Formula  Space group  System  Method  Remark  Result  lab value
ordered Sn0.25Si0.75O2  C2, #5  -  r²SCAN  doubtful  mh* (harmonic average over directions) 4.031 m0  -
ordered CrSe0.5Te0.5  P4mm, #99  -  PBE  -  electronic density of states near the Fermi level (within about 0.2 eV) 0.795 states/eV per atom; mean carrier speed at the Fermi energy 2.178 10⁵ m/s; spin polarization around the Fermi energy 42.83 %; highest spin magnetic moment among all atomic sites 0.282 Bohr magnetons  -
ordered Mg2Ge0.5Si0.5O4  P3m1, #156  neutral Ge-on-Mg antisite defect (site 1 of 2), 28-atom supercell, referenced to the pure elements  PBE+D3  doubtful: it includes the strain energy of another functional's geometry  E_form 5.02 eV  -
rock-salt VC  -  -  r²SCAN  -  electronic density of states near the Fermi level (within about 0.4 eV) 0.536 states/eV per atom  -
BiTeI  -  Si substituting for Bi in a sheet, under +0.75% of biaxial strain in its plane, 25% Si  PBE+D3(BJ)  -  net spin magnetisation per cell 1 Bohr magnetons; highest spin magnetic moment among all atomic sites 0.405 Bohr magnetons  -
ordered W0.5Mo0.5S1.5Se0.5  Cm, #8  free-standing 2D crystal, 3-layer-thick film  rev-vdW-DF2  doubtful  E_vac − E_VBM 5.83 eV  -
NaYF4  -  (11-20) film, about 8 Å thick ({110} on the underlying cubic axes)  LDA  -  electron affinity χ 1.61 eV  -
V2HfSi  Fm-3m  -  PBE  doubtful  calculated band-gap energy 0.00 eV  -
Pb2FeTaO6  Fm-3m, #225  -  TPSS  not the ground state  highest spin magnetic moment among all atomic sites 4.045 Bohr magnetons  Pb2FeTaO6 (alloy, R3m): ordered moment = 3.08 μB (for Fe, 10 K, neutron powder diffraction)
Mo3S4Se2  Cm, #8  free-standing 2D crystal, 2-layer-thick film  LDA  -  calculated lowest direct band-gap energy E_dir 1.339 eV  -
Al6N4AsP  Cm, #8  -  MACE-MPA-0 (machine-learned potential)  -  shear modulus (VRH average) 68.83 GPa; Young's modulus E in the Hill approximation 178.2 GPa; largest normal-mode wavenumber at the simulation cell's Brillouin-zone center 609.9 1/cm; energy relative to the composition-weighted average of Al3N2P and Al3N2As in their Imm2 forms 3.189 meV/atom; Voigt-Reuss-Hill Poisson ratio ν_VRH 0.295; Vickers hardness (empirical model) 10.39 GPa  -
SnSe2  -  free-standing 2D crystal  HSEsol  -  calculated largest Eg near the Fermi energy 1.400 eV; calculated electronic gap between occupied and empty levels 1.400 eV  -